Calculated properties

At the LDA level, a (0 0 1) slab of Zr2Cu (space group I4/mmm, no. 139) (11.0 Å thick) shows a work function of 4.28 eV. According to rVV10, a neutral bismuth vacancy (site 1 of 2) in GeBi2Sb2Te7 (space group P3m1, no. 156) (cell size N_atoms = 48) has a mean outward shift of the defect site's first shell of neighbours of -0.109 Å and a largest shift of a host atom of 0.378 Å. At the PET-MAD-S 1.6+D3(BJ) (machine-learned potential) level, Zn4Sr3Ba5S12 (space group Pm, no. 6) shows a shear modulus (Hill average) of 29.54 GPa, a Young's modulus (Hill average) of 73.91 GPa, a highest zone-centre vibration of the computed cell of 334.5 cm⁻¹, an energy of mixing from Sr2ZnS3 and Ba2ZnS3 in the Pnma structure of 2.191 meV/atom, a Poisson's ratio (Hill average) of 0.251 and a longitudinal speed of sound in a polycrystal of 4.497 km/s. According to r2SCAN, OsMgO3 (space group R-3c, no. 167) has a density of states within about 0.4 eV of the Fermi level of 0.567 states/eV per atom. According to r2SCAN, a (111)-cut slab of Nb (columbium) (about 8 Å thick, with silver in place of the outermost niobium) has a density of states within about 0.2 eV of the Fermi level of 0.940 states/eV per atom. At the r2SCAN level, oxygen substituting for nitrogen (site 4 of 4) in Ge3Si3N8 (space group Imm2, no. 44) (1 in every 16 substituted) shows a lattice constant a of 5.646 Å, a lattice constant b of 5.684 Å, a lattice constant c of 8.011 Å, a mean distance from the doped site to its 4 nearest neighbours of 2.021 Å and a change in volume per atom of 1.181 %. According to MACE-MPA-0 (machine-learned potential), a neutral native nickel interstitial in NiPt3Si4 (space group Pm, no. 6) (32-atom simulation cell, with respect to the elemental phases) has a formation energy of 0.42 eV. At the PBEsol level, InAl3As4 (space group I-42m) shows a density of 4.282 g/cm³, a mean distance to the nearest neighbour of 2.476 Å, a lattice constant a of 5.773 Å, a lattice constant c of 11.53 Å and a mean distance from As to its 4 nearest neighbours of 2.500 Å. At the r2SCAN level, Ge9SnSi2 (space group Cm, no. 8) shows an energy of mixing from Ge3Si and Ge3Sn in the Cm structure of 11.07 meV/atom. At the PBE+D3(BJ) level, a sheet of InSbSeTe2 (space group R3m) (1 layer) (remark: doubtful) shows an ionization potential of 5.34 eV. At the PBEsol level, SnZr2SiO8 (space group I-4m2, no. 119) (remark: doubtful: it includes the strain energy of another functional's geometry) shows a formation energy of -2.75 eV per atom. According to vdW-DF, a (1 0 0) slab of CoIrSi2 (space group P2_1, no. 4) (4.6 Å thick) (remark: doubtful: the gap is so narrow that the bands may be crossed or inverted) has a calculated band gap of 0.13 eV. At the PBEsol level, a (0 1 0) slab of Co2Ge (dicobalt germanide) (space group Pnma, no. 62) (5.7 Å thick) shows a work function of 4.81 eV. At the PET-OMat-S (machine-learned potential) level, Al5PSbAs3 (space group Cm) shows a bulk modulus of 65 GPa. At the PBEsol level, a (11-20) slab of SiGe (space group R-3m, no. 166) (H-capped slab of thickness 6.0 Å) shows a calculated smallest direct gap of 1.343 eV. At the r2SCAN level, a (0 0 1) slab of B20 manganese silicide (6.7 Å thick) shows a density of states within about 0.2 eV of the Fermi level of 0.540 states/eV per atom, a spin polarisation near the Fermi level of 0.12 % and a largest spin moment on one atom of 3.058 μB. At the PBEsol level, a (1 0 0) slab of PtNi (space group C2/m, no. 12) (17.4 Å thick) shows a density of states within about 0.2 eV of the Fermi level of 1.618 states/eV per atom, a spin polarisation near the Fermi level of -65.79 % and a largest spin moment on one atom of 0.832 μB. At the LDA level, Al substituting for Ge in rutile GeO2 (space group P42/mnm) (1 in 8) shows a lattice constant a of 4.382 Å, a lattice constant c of 2.862 Å, a mean distance from the doped site to its 6 nearest neighbours of 1.881 Å and a change in volume per atom of -0.245 %. According to PW91, γ-lithium aluminium oxide (remark: doubtful: it includes the strain energy of another functional's geometry) has a formation energy of -2.75 eV per atom. Experiment gives it a formation enthalpy of -1190 kJ/mol (298 K, Kubaschewski's thermochemical tables). According to PBEsol, a neutral carbon vacancy in GeSi4C (space group P3m1, no. 156) (24-atom simulation cell, with respect to the elemental phases) has a formation energy of -1.16 eV. According to r2SCAN+SOC, a (0 0 1) slab of monoclinic hafnium(IV) oxide (space group P2_1/c, no. 14) (13.2 Å thick) (remark: doubtful: it includes the strain energy of another functional's geometry) has a surface energy of 1.73 J/m². At the r2SCAN level, a (11-20) slab of InBP2 (space group P3m1, no. 156) (5.4 Å thick) shows an ionization potential of 5.11 eV. At the r2SCAN level, antimony substituting for germanium (site 1 of 2) in ZrHfGe2O8 (space group I-4m2, no. 119) (1 in every 6 substituted) (remark: doubtful: it includes the strain energy of another functional's geometry) shows a substitution energy of 3.82 eV. According to PBE, a neutral scandium vacancy (site 2 of 2) in Sc4YN5 (space group C2/m, no. 12) (30-atom simulation cell, with respect to the elemental phases) has a formation energy of 8.99 eV.